With HSE, we obtain for AgK2P (Cmcm, #63) a computed band-gap energy of 1.82 eV.
Calculations on chalcopyrite magnesium germanium phosphide with HSEsol yield a computed band-gap energy of 1.94 eV. In experiments on MgGeP2 (sphalerite, F-43m), the band gap is 2.0 eV.
Calculations on Mg2Rb2Te3 (C2/c, #15) with r2SCAN+rVV10 yield a computed band-gap energy of 2.60 eV.
With r2SCAN+D4, we obtain for GeAs4Te7 (P-3m1, #164) a computed band-gap energy of 0.35 eV.
Calculations on LiPu4Ir3 (I4/mcm) with r²SCAN yield a computed band-gap energy of 0.00 eV.
With HSE, we obtain for eulytine (bismuth orthosilicate) a computed band-gap energy of 5.33 eV. When Bi4Si3O12 (I-43d) is measured, the optical gap is 4.35 eV (single crystal, transmission cut-off wavelength).
Calculations on Zr2P3S (P4mm) with r2SCAN+rVV10 yield a computed band-gap energy of 0.00 eV.
With HSE, we obtain for Sr3Ga2O6 (I4/mmm) a computed band-gap energy of 2.84 eV.
With HSE, we obtain for Ga6Sr5O14 (P21/c, #14) a computed band-gap energy of 4.76 eV.
Calculations on AgPS (Pnma, #62) with HSE yield a computed band-gap energy of 0.86 eV.
With r²SCAN, we obtain for Mn2BaO4 (Pbcn, #60) a computed band-gap energy of 2.32 eV.
Calculations on LaHCl2 (P63/mmc, #194) with rev-vdW-DF2 yield a computed band-gap energy of 3.99 eV.
With GW (G0W0@HSE06), we obtain for HgAs2O6 (P-31m, #162) (start: HSE06) a computed band-gap energy of 3.60 eV.
With G0W0 with spin-orbit coupling, we obtain for ScY2N3 (P-3m1, #164) a computed band-gap energy of 1.07 eV.
Calculations on Zn5Se4S (Imm2, #44) with HSE yield a computed band-gap energy of 2.57 eV. In experiments on ZnS0.2Se0.8 (P63mc), the band gap is 2.84 eV (nanostructure, UV-vis absorption edge).
Calculations on Sc5Zr3N8 (R-3m) with r²SCAN yield a computed band-gap energy of 0.00 eV.
With r²SCAN, we obtain for Bi24O33(AsO4)2 (P222) a computed band-gap energy of 2.12 eV.
Calculations on Ru2HfSc (Fm-3m, #225) with r²SCAN yield a computed band-gap energy of 0.00 eV.
Calculations on Sn2Mg2As3P (C2, #5) with G0W0 with spin-orbit coupling yield a computed band-gap energy of 1.62 eV.
With HSE, we obtain for NaNbS6 (Cc) a computed band-gap energy of 2.47 eV.
Calculations on Sn3Os2 (Pbcn, #60) with HSE yield a computed band-gap energy of 0.69 eV.
Calculations on InAlB2O6 (R-3, #148) with an optimally tuned hybrid with spin-orbit coupling yield a computed band-gap energy of 7.44 eV.
Calculations on Hg2CdTe2S (Cmc21) with HSE yield a computed band-gap energy of 0.66 eV.
Calculations on half-Heusler RhScTe with r2SCANh yield a computed band-gap energy of 1.23 eV.